DFT results

1. Zr2TiV6Mn3 (space group Immm): MACE-MPA-0 (machine-learned potential) volume 14 Å³ per atom
2. CdI2-type silicon(IV) sulfide (space group #164): r2SCAN+D3(BJ) volume 18 Å³ per atom; vs experimental value: SiS2 (I-42d): volume = 21.34 Å³/atom (diffraction)
3. rhombohedral InMoN$_2$ (indium molybdenum nitride) (space group #166): r²SCAN density of states within about 0.2 eV of the Fermi level 0.582 states/eV per atom, mean Fermi velocity 3.894 10⁵ m/s
4. monoclinic Sr$_6$AsP$_2$At$_3$ (space group #12), -1% [100] uniaxial strain: PBEsol energy relative to the unstrained cell 0.557 meV/atom, uniaxial stress, positive in tension -0.480 GPa